Calculated properties

With GGA-PBEsol, we obtain for Mg3Li2Au (P-3m1) (+1.5% biaxial strain in the (10-10) plane, other dimensions held) a density of states within about 0.2 eV of the Fermi energy of 0.345 states/eV per atom, a strain energy of 2.542 meV per atom and a mean biaxial stress (tension positive) of 1.652 GPa.
Calculations on GeSi2O6 (C222) with HSE06@PBE yield a calculated E_gap of 6.55 eV.
With GGA-PBE, we obtain for ordered Mg0.75Cd0.25O (C2/m, monoclinic) a mass per unit volume of 4.846 g cm⁻³, an average distance from each atom to its closest neighbor of 2.133 angstrom, a lattice parameter along the a axis of 10.34 angstrom, a lattice constant b of 3.097 angstrom, a length of lattice vector c of 5.420 angstrom and a β (conventional cell) of 100.1 °.
Calculations on chalcopyrite CuBS2 ((001) in-plane biaxial strain of -2.4%) with LDA (remark: doubtful) yield a m_e* of 0.46 mₑ.
Calculations on magnesium metagermanate (MgGeO3) (C2/m, monoclinic) with MACE-MPA-0 (machine-learned potential) yield a lowest ω_opt(Γ) (< 0 if imaginary) of 99.56 cm⁻¹.
With GGA-PBE, we obtain for ordered Mg0.5Zn0.5S0.5Se0.5 (P3m1, trigonal) a calculated E_gap of 1.77 eV.
With PBE+D3(BJ), we obtain for MoReS3Se (P3m1, trigonal) a density of states within about 0.4 eV of the Fermi energy of 0.438 states/eV per atom, a spin polarisation of the electronic states near the Fermi level of 7.75 % and a largest on-site spin moment of 0.310 Bohr magnetons.
Calculations on CoZnOSe (P3m1) with GGA-PBEsol yield a bulk modulus K of 86 GPa.
Calculations on Zr4O7S (Pmm2, orthorhombic) with GGA-PBEsol yield a volume per atom of 13.1 Å3/atom.
Calculations on PbB2GeO6 (R-3, rhombohedral) ((0001) in-plane biaxial strain of -1%) with GGA-PBE yield a volume per atom of 11.3 Å3/atom.
Calculations on ordered Sn0.5Ge0.5Te (Cm, monoclinic) with PET-OMat-S (machine-learned potential) yield a formation energy per atom of -0.19 eV atom⁻¹.
Calculations on B2 ruthenium monosilicide with PW91 yield a volume per atom of 12.7 Å3/atom.
Calculations on ScAlSi2O7 (C2) (-1.5% biaxial strain in the (100) plane) with GLLB-SC yield a calculated E_gap of 8.03 eV.
Calculations on FeNiB2 (Amm2, orthorhombic) with PW91 yield a net spin moment of 0.25 μB/atom.
With rigid-ion Morse (force field), we obtain for SnSi3O8 (C2) (-2% biaxial strain in the (001) plane) a strain energy of 1.339 meV per atom and a mean biaxial stress (tension positive) of -0.783 GPa.
With mBJ, we obtain for CdZn2S3 (P3m1, trigonal) ((0001) in-plane biaxial strain of +0.8%) a m_e* of 0.28 mₑ.
Calculations on AuAg2 (I4/mmm, tetragonal) with GGA-PBE (remark: doubtful: it includes the strain energy of another functional's geometry) yield a formation energy per atom of 0.01 eV atom⁻¹.
Calculations on antiperovskite Ca3PbO with r²SCAN yield a lattice parameter along the a axis of 4.846 angstrom, a mass per unit volume of 5.011 g cm⁻³ and an average distance from each atom to its closest neighbor of 2.624 angstrom. Experimentally, it has a = 4.85 Å (single crystal, 295 K, single-crystal X-ray diffraction).
With GGA-PBE, we obtain for ordered Al0.75In0.25N (Pm-3m, cubic) a calculated E_gap of 2.00 eV.
With PBEsol+D3(BJ), we obtain for B2 MgAg (Pm-3m) (at 4 GPa) a density of states within about 0.2 eV of the Fermi energy of 0.256 states/eV per atom and an average electron speed at the Fermi level of 13.50 10⁵ m/s.
Calculations on dyscrasite (Ag3Sb) (Pmm2, orthorhombic) with r²SCAN (remark: doubtful: it includes the strain energy of another functional's geometry) yield a formation energy per atom of 0.11 eV atom⁻¹. In experiments on Ag3Sb (Pmm2), the formation enthalpy is 1.13 kJ/mol (powder, EMF of galvanic cells against temperature).
With LAK, we obtain for ordered Ba0.5Sr0.5ZrO3 (Pmm2, orthorhombic) ((001) biaxial strain, ε_∥ = +1.5%, ε_⊥ = 0) a m_e* of 0.58 mₑ.
With GGA-PBE, we obtain for ordered Na0.8Li0.2H (I4/mmm, tetragonal) a lowest ω_opt(Γ) (< 0 if imaginary) of -259.5 cm⁻¹ and a relative permittivity ε_r (electronic contribution, averaged over directions) of 3.245.
Calculations on Ni2MnGe (Fm-3m) (on the lattice of Ni2MnSn) with r²SCAN yield a density of states within about 0.2 eV of the Fermi energy of 0.685 states/eV per atom, an average electron speed at the Fermi level of 4.227 10⁵ m/s, a spin polarisation of the electronic states near the Fermi level of -35.05 % and a largest on-site spin moment of 3.919 Bohr magnetons.
Calculations on ScSbSe2Te (R3m, rhombohedral) with PBE+D3(BJ) yield a mass per unit volume of 5.649 g cm⁻³, an average distance from each atom to its closest neighbor of 2.760 angstrom, a lattice parameter along the a axis of 4.010 angstrom, a length of lattice vector c of 28.64 angstrom and a ⟨d_NN⟩ (Sc site, 3-fold coordination) of 2.640 angstrom.
With LDA, we obtain for an ultrathin sheet of gallium monotelluride (GaTe) (in-plane ε_xx = ε_yy = +0.8%) a lowest ω_opt(Γ) (< 0 if imaginary) of 42.73 cm⁻¹.
With HSE, we obtain for an ultrathin sheet of lithium aluminum iodide (LiAlI4) an electron affinity of 4.13 eV.
With GGA-PBE, we obtain for dicalcium germanate (Ca2GeO4) (P63mc, hexagonal) (remark: doubtful: it includes the strain energy of another functional's geometry) a formation energy per atom of -2.27 eV atom⁻¹.
With PBE0@PBE, we obtain for InGaP2 (Cm) a calculated E_gap of 2.15 eV. When InGaP2 (phase not stated) is measured, the band gap is 1.8 eV.
With WC, we obtain for NbWSi (P-62m, hexagonal) a lowest ω_opt(Γ) (< 0 if imaginary) of 115.1 cm⁻¹.
With PBE0, we obtain for ScTaO4 (P-4m2) a calculated lowest direct bandgap of 5.169 eV.
Calculations on Cd2PI (P3m1) (-1.6% biaxial strain in the (0001) plane) with LDA yield a volume per atom of 29.5 Å3/atom.